At the DFT (PBEsol) level, Bi replacing Se in CdMgSe$_2$ (space group P-4m2, no. 115) (substituted fraction x = 1/16) shows a substitution energy of 3.19 eV.
According to DFT (PBEsol), NbRu$_5$Ti$_4$ (space group P4/mmm, no. 123) (remark: without LO-TO splitting) has a highest zone-center phonon frequency of 363 cm-1.
At the r2SCAN meta-GGA level, Ti3Zn2Ga (space group C2/m) shows a density of states within about 0.4 eV of the Fermi level of 0.836 states/eV per atom.
At the r2SCAN meta-GGA level, a neutral Ca-on-Ga antisite in Ca5InGa2 (space group Fmmm) (32-atom cell) shows a largest shift of a host atom of 0.732 Å.
At the WC level, Au substituting for Nb (6-fold site) in Nb3B2 (space group P4/mbm) (1 in 18) (remark: doubtful: it includes the strain energy of another functional's geometry) shows a substitution energy of 3.86 eV.
At the optB88-vdW level, Pb substituting for Ti in beta-Ti3Au (space group Pm-3n) (1 in 24) (remark: doubtful: it includes the strain energy of another functional's geometry) shows a substitution energy of 1.39 eV.
At the BLYP level, C$_2$Fe$_4$GeSc$_2$Si (space group Amm2, no. 38) (remark: doubtful: it includes the strain energy of another functional's geometry) shows an energy of mixing from ScFe2SiC and ScFe2GeC in the Cmcm structure of 8.454 meV/atom.
According to optB88-vdW, a neutral missing Sc atom in CaIn$_6$Sc (space group P4/mmm, no. 123) (supercell size: 32 atoms) has a density of states within about 0.4 eV of the Fermi level of 0.515 states/eV per atom.
At the HSE06 hybrid DFT level, S replacing As (site 4 of 8) in Al$_3$As$_8$Ga$_2$In$_3$ (space group Cm, no. 8) (substituted fraction x = 1/24) (remark: doubtful: it includes the strain energy of another functional's geometry) shows a substitution energy of 0.78 eV.
According to HSE06 hybrid DFT, AsIr$_2$La$_2$P$_3$Ru$_2$ (space group C2, no. 5) has a volume of 18.0 Å³/atom.
At the r2SCAN+rVV10 level, neutral Pd on the Pt site in PdPt (space group P-6m2, no. 187) (supercell size: 36 atoms) shows a density of states within about 0.4 eV of the Fermi level of 1.666 states/eV per atom.
According to r2SCAN meta-GGA, Sc replacing Zr (site 4 of 6) in IrSb$_5$Zr$_{10}$ (space group C2, no. 5) (substituted fraction x = 1/20) has a lattice constant a of 12.48 Å, a lattice constant b of 11.15 Å, a lattice constant c of 5.611 Å, a mean distance from the doped site to its 15 nearest neighbours of 3.314 Å and a change in volume per atom of 0.090 %.
At the OFR2 level, the (10-11) surface of RuRh4 (space group R-3m) (9.2 Å film) (remark: doubtful: it includes the strain energy of another functional's geometry) shows a surface energy of 2.78 J/m2.
At the HISS level, the (110) surface of WPt3Ni (space group C2/c) (8.4 Å film) (remark: doubtful: it includes the strain energy of another functional's geometry) shows a surface energy of 2.46 J/m2.
According to DFT (PBEsol), Gd2Ni8SiGe (space group Immm) has a formation energy of -0.58 eV/atom.
At the DFT (PBEsol) level, BaSr$_2$Zn$_4$ (space group Immm, no. 71) shows a calculated band gap of 0.00 eV.
At the DFT (PBEsol) level, neutral Ir on the Y site in CaIr$_4$Y (space group F-43m, no. 216) (24-atom simulation cell, with respect to the elemental phases) shows a formation energy of 4.57 eV.
At the DFT-LDA level, a neutral missing Pt atom (site 4 of 4) in MnPt$_9$Sc$_2$ (space group P4/mmm, no. 123) (supercell size: 24 atoms) shows a density of states within about 0.4 eV of the Fermi level of 0.699 states/eV per atom, a spin polarisation near the Fermi level of 12.65 %, a net spin moment of the cell of 7.878 μB and a largest spin moment on one atom of 3.745 μB.
According to TM, a neutral B-on-Se antisite (5-fold site) in Hf3BSe3 (space group P21/m) (28-atom cell, from the pure elements) (remark: doubtful: it includes the strain energy of another functional's geometry) has a formation energy of 4.65 eV.
At the r2SCAN+D3(BJ)-ATM level, a (010)-oriented surface of BrF$_2$HgRb (space group P2$_1$/m, no. 11) (thickness t = 4.8 Å) shows an electron affinity of 3.11 eV.
At the r2SCAN+D3(BJ)-ATM level, a neutral missing Zr atom (site 1 of 3) in S$_3$Zr$_2$ (space group C2/m, no. 12) (supercell size: 30 atoms) shows a density of states within about 0.4 eV of the Fermi level of 0.354 states/eV per atom.
According to HSE06 hybrid DFT, Pb replacing Ga in AgGaTe$_3$Zn (space group Cm, no. 8) (doped with 16.7% lead) has a calculated widest gap near the Fermi level of 0.581 eV and a calculated gap between filled and empty levels of 0.000 eV.
At the TASK level, ZrMo2O8 (space group P-3m1) shows a calculated widest gap near the Fermi level of 4.135 eV and a calculated gap between filled and empty levels of 4.135 eV.
At the DFT (PBEsol) level, Au substituting for Pt in Pt2NiZn (space group I4/mmm) (1 in 16) shows a substitution energy of 0.41 eV.
According to HSE12s, a (010)-oriented surface of BeCl$_3$Rb (space group Cmc2$_1$, no. 36) (thickness t = 20.6 Å) has a calculated band gap of 6.47 eV.
According to DFT (PBEsol), PtS$_2$ (space group Pnnm, no. 58) has a density of states within about 0.4 eV of the Fermi level of 0.490 states/eV per atom.
According to DFT (PBEsol), neutral N in an interstitial position in Al$_5$Co (space group P3m1, no. 156) (supercell size: 48 atoms, chemical potential limit: Co-rich) has a formation energy of -0.65 eV.
At the r2SCAN meta-GGA level, Cs3RbAu4O4 (space group Imm2) shows a mean electron effective mass of 0.33 m_e.
According to r2SCAN meta-GGA, Bi$_2$GaHf$_2$TaZr$_3$ (space group Amm2, no. 38) (remark: doubtful: the reference from which the result counts may be unsound) has an energy of mixing from Hf3Zr3GaBi2 and Ta3Zr3GaBi2 in the P-62m structure of -6.550 meV/atom.
At the r2SCAN meta-GGA level, HfO$_8$SnZr$_2$ (space group P-42m, no. 111) shows a mean electron effective mass of 1.24 m_e.
At the DFT (PBEsol) level, Zn substituting for Pt (next to 4 Co and 8 Pt) in CoPt3 (space group Pmmm) (8.33% Zn) shows a density of states within about 0.4 eV of the Fermi level of 1.158 states/eV per atom, a spin polarisation near the Fermi level of -33.80 %, a net spin moment of the cell of 10.82 μB and a largest spin moment on one atom of 1.934 μB.
According to HSE06 hybrid DFT, a neutral missing O atom (site 9 of 12) in MoO$_3$ (space group P1, no. 1) (supercell size: 32 atoms) has a calculated widest gap near the Fermi level of 2.119 eV and a calculated gap between filled and empty levels of 0.235 eV. Experimentally, undoped MoO3 (orthorhombic, Pnma) has a band gap of 3.03 eV (powder, UV-vis diffuse reflectance).